Calculated properties

* Ti2MoB6 (P6/mmm, hexagonal): DFT-r2SCAN net magnetic moment μ 0.00 μ_B/atom
* CuGa3As2Te2 (P-4m2, tetragonal): the study of doping limits (r2SCAN, against HSE06's band edges) E_CBM − E_pin for n-type doping 0.25 eV, p-type Fermi-level pinning energy above the valence-band maximum -0.38 eV, doping limit (lesser of n-type and p-type) -0.38 eV
* Er2InTe (Cmcm, orthorhombic), (010) facet: DFT-r2SCAN surface energy per unit area 0.39 J/m2
* Ra4ZrO6 (R-3c): DFT-r2SCAN computed band-gap energy 3.05 eV
* Cu2SiTe2S (Cmc21, orthorhombic): DFT-r2SCAN heat of formation -0.19 eV/atom
* PoO2 (Pbca): DFT-HSE06 atomic volume 15.3 Å^3/atom; vs experiment: PoO2 (Fm-3m): volume 15.33 Å³/atom (diffraction)
* La3CoO7 (Cmcm, orthorhombic): DFT-HSE06 computed band-gap energy 0.36 eV
* Zn5Te4S (Imm2), (100) surface: r2SCAN+rVV10 surface energy per unit area 0.43 J/m2
* Ga4GeSb2Te (I-42m, tetragonal): r2SCAN+rVV10 net magnetic moment μ 0.00 μ_B/atom
* BaAg2F4 (I41/a, tetragonal): DFT-HSE06 computed minimum direct band gap 3.40 eV, computed Eg^SOC 3.36 eV
* Ba2Zr3S8 (C2/m, monoclinic), neutral S vacancy (VS): DFT-r2SCAN vacancy-induced Δμ_tot 1.85 μ_B
* Zr6RhTe2 (P-62m, hexagonal): DFT-r2SCAN bulk elastic modulus 122 GPa